Calculated properties

Q: What does r2SCAN give for BaNi5P3 (Cmcm)?
A: The mass density is 6.91 g/cm3, the E_compound − E_competing phases is 43 meV atom⁻¹, the cohesive energy Ec is 4.66 eV per atom and the DOS at the Fermi level is 0.55 per eV per atom.

Task: estimate the r2SCAN result for BaTh2PN5 (I4/mcm).
Answer: cell volume per atom 14.6 Å³ per atom

Q: What does r2SCAN give for FeSi2 (Fm-3m)?
A: The ΔEf is -0.08 eV per atom.
Experimentally, FeSi2 (Cmce) has a formation enthalpy of -18.6 kcal/mol (298 K).

Q: What does r2SCAN+rVV10 give for Mg(OH)2·H2O (C2)?
A: The ΔEf is -1.55 eV per atom.

Task: estimate the r2SCAN+D4 result for MoTe2 (molybdenum(IV) telluride) (P3m1).
Answer: mass density 7.34 g/cm3, E_compound − E_competing phases 84 meV atom⁻¹ and DOS at the Fermi level 0.03 per eV per atom
Experimentally, MoTe2 (hexagonal, P63/mmc) has a density of 7.7 g/cm³ (298 K).

Q: What does r2SCAN give for Li2Mg5Ge3 (P3m1)?
A: The mass density is 3.01 g/cm3, the E_compound − E_competing phases is 6 meV atom⁻¹ and the cohesive energy Ec is 2.69 eV per atom.

Q: What does HSEsol give for BeGaBS4 (P222)?
A: The computed direct gap Eg^dir is 3.09 eV and the mass density is 3.20 g/cm3.

Q: What does PBEsol give for FeOF (iron(III) oxyfluoride) (Pmn21)?
A: The net magnetization is 0.00 Bohr magnetons per atom.

Task: estimate the r2SCAN result for V5W2Re (P4/mmm).
Answer: mass density 12.03 g/cm3, cohesive energy Ec 6.04 eV per atom and DOS at the Fermi level 0.94 per eV per atom

Task: estimate the r2SCAN+U ΔSCF, scaled to measurement result for LiLu3O5 (C2) (site: Lu1).
Answer: estimated lowest Eu²⁺ 4f→5d absorption energy 2.24 eV

Q: What does r2SCAN give for RhIr3GeSi3 (Pm) (no spin)?
A: The mass density is 12.11 g/cm3, the cohesive energy Ec is 6.25 eV per atom and the DOS at the Fermi level is 0.38 per eV per atom.

Q: What does HSE06+D3 give for NOCl (Cm)?
A: The cell volume per atom is 19.5 Å³ per atom.

Task: estimate the r2SCAN+rVV10 result for Ga2CrS4 (C2/m).
Answer: ΔEf -0.84 eV per atom

Task: estimate the r2SCAN result for CoVS2 (P3m1).
Answer: cell volume per atom 16.9 Å³ per atom

Task: estimate the PBE result for KLaSe4 (P4/nbm).
Answer: mass density 4.60 g/cm3, E_compound − E_competing phases 4 meV atom⁻¹ and cohesive energy Ec 3.82 eV per atom

Q: What does r2SCAN+rVV10 give for RbBe2F5 (R3)?
A: The cell volume per atom is 14.2 Å³ per atom.
In experiments on RbBe2F5 (P1), the volume is 14.31 Å³/atom (diffraction).